First-principles data

Ba2Cu2O3, (100) film, about 13 Å thick (on the ordered crystal's own axes), with Sr for the outermost Ba / SG4 / electron affinity 2.2 eV
monoclinic AlGa2N3 in Cc / r²SCAN+D4 / theoretical widest gap near the Fermi level 3.217 eV / theoretical gap between filled and empty levels 3.217 eV; vs experiment: AlGa2N3 (alloy, P63mc): band gap 4.09 eV (film, photoluminescence peak)
orthorhombic AuLi7N2 in Cmmm, Si_{N} center, 1 out of 12 / optB86b-vdW (remark: doubtful: the moment doesn't fit the electron count, so bands are partly filled on this k-mesh) / theoretical gap between filled and empty levels 0.000 eV
monoclinic BiNa3O4 in P2/c / r2SCAN meta-GGA / lattice constant a 5.828 Å / lattice constant b 6.668 Å / lattice constant c 5.653 Å / density 5.494 g/cm³ / mean distance to the nearest neighbour 2.189 Å / β of the conventional cell 109.8 °; vs experiment: a = 5.871, b = 6.696 Å (diffraction, on the paper's own axes)
hexagonal Ga2CaBaSi2 in P63/mmc, v_{Ga}⁰ center, 36-atom supercell, referenced to the pure elements / r²SCAN+SOC / defect formation energy 1.5 eV
CdSb2 in P-3m1, Pb substituting for Sb, 1 in 18 / r2SCAN meta-GGA / density of states within about 0.4 eV of the Fermi level 0.412 states/eV per atom
Nb2W2S7Te in P3m1, Sc substituting for W (site 2 of 2), 1 in 6 / HSE06+D3(BJ) (remark: doubtful: the cells may differ in a second way, such as a distortion that only some of them made, so their differences needn't come from the stated change) / density of states within about 0.4 eV of the Fermi level 0.409 states/eV per atom
rhombohedral Ni4CaO8 in R-3m, Cu_{Ni} center (site 1 of 2), 1 out of 8 / GGA-PBEsol (remark: doubtful) / density of states within about 0.4 eV of the Fermi level 0.603 states/eV per atom / net spin moment of the cell 0.005 μB / largest spin moment on one atom 1.238 μB / spin polarisation near the Fermi level 11.55 %
tolovkite (IrSbS), (001) facet, 15.1 Å thick film / r2SCAN meta-GGA / theoretical smallest direct gap 0.749 eV
cubic InPt7 in Fm-3m, Hg_{In} center, 1 out of 4 / OFR2 / density of states within about 0.4 eV of the Fermi level 1.027 states/eV per atom
(10-10) hexagonal Al3ZnSc3Si2 surface in P-62m, 5.8 Å thick film / HISS / work function 3.2 eV
trigonal Zr2Y3N4 in P-3m1, v_{Y}⁰ center (6-fold site), calculated in a cell of 36 atoms / HSE12s / density of states within about 0.4 eV of the Fermi level 0.391 states/eV per atom
Ga6N5P in R3 / PET-OMat-S+D3(BJ) (machine-learned potential) / shear modulus (Hill average) 91.72 GPa / Young's modulus (Hill average) 227.6 GPa / elastic constant C11 282.8 GPa / elastic constant C12 95.49 GPa / elastic constant C13 62.26 GPa / elastic constant C33 311.9 GPa
TaPdNiTe3 in P21/m, sheet, 2 layers / LDA (VWN) / density of states within about 0.2 eV of the Fermi level 0.397 states/eV per atom
(010) monoclinic WSi3C4 surface in Cm, 4.6 Å thick film / r2SCAN meta-GGA / electron affinity 4.7 eV
θ-MnN in I4/mmm, Cd substituting for Mn, 1 in 16 / r2SCAN meta-GGA / lattice constant a 2.999 Å / lattice constant c 4.203 Å / mean distance from the doped site to its 6 nearest neighbours 2.267 Å / change in volume per atom 2.734 %
NaAgIn2Te4 in I-4, neutral Ag-on-In antisite (site 2 of 2), 32-atom cell / DFT-LDA (remark: doubtful: the moment doesn't fit the electron count, so bands are partly filled on this k-mesh) / net spin moment of the cell 0.870 μB / largest spin moment on one atom 0.128 μB
(100) tetragonal Rh2CeGe2 surface in I4/mmm, 8.2 Å thick film / GGA-PBEsol / density of states within about 0.2 eV of the Fermi level 1.938 states/eV per atom / largest spin moment on one atom 0.706 μB
trigonal Pd3K3Rb3SiC5 in P31m, dopants on nearby sites / GGA-PBEsol / interaction energy of the pair (negative for attraction) -0.588 eV
orthorhombic Ga2Se3 in Imm2, neutral Se vacancy (3-fold site), 45-atom cell, Se-rich / r2SCAN meta-GGA / defect formation energy 3.2 eV
Zr2Mo3Si4 in P21/c, (010) surface, 13.4 Å film / HSE06 hybrid DFT / density of states within about 0.2 eV of the Fermi level 0.426 states/eV per atom
hexagonal BiAgBa in P-6m2 / PET-OMat-S (machine-learned potential) / energy of formation -0.6 eV/atom
rhombohedral MoCu2Cl6 in R3 / rVV10 / energy of formation -0.9 eV/atom
PtAl3 in Pnma, (100) surface, 10.2 Å film / GGA-PBEsol / surface energy 1.7 J/m2
monoclinic Al2B4N5As in Cm, v_{Al}⁰ center (site 1 of 2), calculated in a cell of 24 atoms / GGA-PBEsol / density of states within about 0.4 eV of the Fermi level 0.144 states/eV per atom
Pb2SeTe in I41/amd, (110) surface, 8.9 Å film / GGA-PBEsol / surface energy 0.3 J/m2
rhombohedral InHf6N in R-3 / HSE06 hybrid DFT / theoretical band gap 0.0 eV
triclinic TiLi2K2S4 in P1 / GGA-PBEsol / median energy of the optical transitions 4.703 eV
(101) tetragonal VTi2Ge2 surface in P4/mbm, 6.2 Å thick film / HSE06 hybrid DFT (remark: doubtful: it includes the strain energy of another functional's geometry) / surface energy 2.3 J/m2
(11-20) hexagonal InMg2N surface in P63/mmc, 4.8 Å thick film / HSE06 hybrid DFT (remark: doubtful: it includes the strain energy of another functional's geometry) / surface energy 1.3 J/m2
(100) orthorhombic ordered AlP0.5As0.5 surface in Pca21, 3.4 Å thick film / HSE06 hybrid DFT / mean distance to the nearest neighbour 2.330 Å / distance between the film's outermost nuclei 2.308 Å / shortest distance between two atoms 2.293 Å
alpha-germanium selenide in Pnma, Mn_{Ge} center, 1 out of 16 / DD-PBE0 / theoretical widest gap near the Fermi level 1.173 eV / theoretical gap between filled and empty levels 1.173 eV / net spin moment of the cell 5 μB / largest spin moment on one atom 4.360 μB; vs experiment: undoped GeSe (orthorhombic, Pnma): band gap 1.16 eV